Q: What does DFT (PBE) give for HfZr3O8 (space group P-4m2) (-2.4% biaxial strain in the (001) plane)?
A: The volume per atom is 11.0 Å3/atom.

Q: What does r²SCAN+D3(BJ) give for trigonal ordered Hg₀.₂₅Mg₀.₇₅S₀.₅Se₀.₅ (space group #156)?
A: The B0 is 56 GPa.

Task: estimate the DFT (PBEsol) result for B2 TiPt (space group Pm-3m).
Answer: near-Fermi-level density of states (DOS, window half-width ≈ 0.2 eV) 1.400 states/eV per atom and avg. Fermi velocity vF 3.947 10⁵ m/s

Q: What does DFT (PBEsol) give for hexagonal Co₂OS (space group #187) (at 5 gigapascals) (remark: without LO-TO splitting)?
A: The highest Γ-point phonon frequency is 445 1/cm.

Q: What does SCAN give for orthorhombic BCo₂Fe (space group #62)?
A: The magnetic moment per atom is 1.35 μB/atom.

Q: What does DFT (PBEsol) give for tetragonal ordered PbTi₀.₅Hf₀.₅O₃ (space group #123)?
A: The hole conductivity effective mass (directional harmonic mean) is 0.426 m₀.

Task: estimate the DFT (PBEsol) result for trigonal ordered In₀.₅Sc₀.₅N (space group #156).
Answer: C33 158.4 GPa, C44 48.49 GPa, polycrystalline Poisson's ratio ν (Hill average) 0.348, longitudinal wave velocity of the polycrystalline aggregate 6.189 km/s, polycrystalline shear wave velocity 2.987 km/s and Debye temperature derived from elastic moduli 407.3 K

Q: What does GFN1-xTB (tight binding) give for monoclinic Al₂As₄Ga₄PSb (space group #5) (+1% (001) biaxial strain)?
A: The volume per atom is 24.0 Å3/atom.

Task: estimate the DFT (PBEsol) result for rhombohedral Al₂GaO₆Sc (space group #155) (ordered R32 structure with 25% unlike-atom pairs).
Answer: total energy with respect to the R3-ordered phase 7.981 meV/atom

Q: What does HSE06 hybrid DFT give for monoclinic Mn₂O₇P₂ (space group #14) (-1.6% (001) biaxial strain) (remark: not the ground state)?
A: The theoretical VBM–CBM gap is 4.63 eV.

Q: What does DFT (PBE) give for cubic Cl₆Cs₂PbV (space group #225) (in the Cs₂VPbBr₆ lattice)?
A: The largest local magnetic moment (spin contribution) is 2.483 μ_B.

Measurements on SZn (P63mc) find an electron mass of 0.28 m_e (experimental value quoted from Madelung's 1992 compilation).
Task: estimate the PW91 result for wurtzite SZn (space group #186).
Answer: CBM effective mass 0.18 m₀

Task: estimate the rSCAN result for NaBiZr2O6 (space group P4/mmm) (remark: doubtful).
Answer: hole conductivity effective mass (directional harmonic mean) 1.661 m₀

Task: estimate the PET-MAD-S 1.6+D3(BJ) (machine-learned potential) result for monoclinic ordered InP₀.₈Sb₀.₁As₀.₁ (space group #6).
Answer: volume per atom 26.4 Å3/atom

Task: estimate the r²SCAN+rVV10 result for cubic Lu₃S₄Zr (space group #221) (remark: doubtful).
Answer: near-Fermi-level density of states (DOS, window half-width ≈ 0.2 eV) 0.551 states/eV per atom

Q: What does CHGNet 0.3.0 (machine-learned potential) give for tetragonal EuGe₂Pd₂ (space group #129)?
A: The volume per atom is 19.8 Å3/atom.

Task: estimate the DFT (PBE) result for cubic P₃Sr₄ (space group #220).
Answer: lowest optical-branch frequency at the BZ center (negative for an imaginary mode) 62.17 1/cm

Q: What does SevenNet-l3i5+D3(BJ) (machine-learned potential) give for ScIn3O6 (space group R32) (R32 order with 38% unlike pairs)?
A: The volume per atom is 12.7 Å3/atom.

Q: What does r²SCAN+rVV10 give for monoclinic Ge₂HfO₈Si (space group #6) ((001) in-plane biaxial strain of +1.6%, no out-of-plane cell relaxation)?
A: The theoretical minimum vertical band gap is 2.284 eV.

Task: estimate the MEAM (force field) result for tetragonal FeMnNi₂ (space group #99).
Answer: volume per atom 11.6 Å3/atom

Experimentally, OSZr (P213) has a volume of 15.40 Å³/atom (diffraction).
Q: What does SevenNet-l3i5 (machine-learned potential) give for cubic OSZr?
A: The volume per atom is 16.0 Å3/atom.

Task: estimate the r2SCAN meta-GGA result for monoclinic ordered Sn₀.₇₅Si₀.₂₅O₂ (space group #12).
Answer: CBM effective mass 0.25 m₀

Q: What does r2SCAN meta-GGA give for monoclinic Co₄Cu₂NiPt (space group #10)?
A: The near-Fermi-level density of states (DOS, window half-width ≈ 0.2 eV) is 0.826 states/eV per atom, the spin polarisation in the vicinity of the Fermi level is -67.72 % and the largest local magnetic moment (spin contribution) is 2.023 μ_B.

Q: What does DFT (PBEsol) give for monoclinic ordered Ga₀.₅Al₀.₅N (space group #12)?
A: The volume per atom is 8.9 Å3/atom.

Task: estimate the EAM (force field) result for trigonal AlAuCo (space group #156) (remark: doubtful: it relaxed to a cell whose proportions differ from the given one's by over 8%).
Answer: lowest optical-branch frequency at the BZ center (negative for an imaginary mode) 79.61 1/cm

Task: estimate the DFT (PBEsol) result for orthorhombic ordered Cd₀.₈Zn₀.₂S₀.₄Se₀.₆ (space group #44).
Answer: heat of formation -0.60 eV atom⁻¹

When MgO3Ti (R-3) is measured, the bulk modulus is 161 GPa (single crystal, high-pressure single-crystal X-ray diffraction).
Task: estimate the rigid-ion Morse (force field) result for geikielite (MgO₃Ti) (space group #148).
Answer: B0 165 GPa

Task: estimate the PET-OMAD-S (machine-learned potential) result for orthorhombic ordered Hf₀.₆Zr₀.₄N (space group #71) (+2% (100) biaxial strain).
Answer: energy difference ΔE with respect to the unstrained lattice 13.07 meV/atom and ⟨σ∥⟩ (tension positive) 8.824 GPa

Q: What does MACE-MPA-0 (machine-learned potential) give for orthorhombic ordered Hf₁.₅Zr₀.₅N (space group #38)?
A: The volume per atom is 15.7 Å3/atom.

Task: estimate the PBE+D3(BJ) result for WTaSe3Te (space group P3m1) (-2.4% uniaxial strain along [11-20], other dimensions held).
Answer: average nearest-neighbour interatomic distance 2.587 angstrom, shortest bond length from Se to its first coordination sphere 2.541 angstrom and maximum first-shell bond length around selenium 2.574 angstrom

Task: estimate the DFT (PBE) result for monoclinic AgCu₂Pt (space group #12) (remark: doubtful: it includes the strain energy of another functional's geometry).
Answer: heat of formation 0.02 eV atom⁻¹

Q: What does WC give for tetragonal CNTiV (space group #123) (in the TiNbCN lattice)?
A: The near-Fermi-level density of states (DOS, window half-width ≈ 0.2 eV) is 0.621 states/eV per atom and the avg. Fermi velocity vF is 4.164 10⁵ m/s.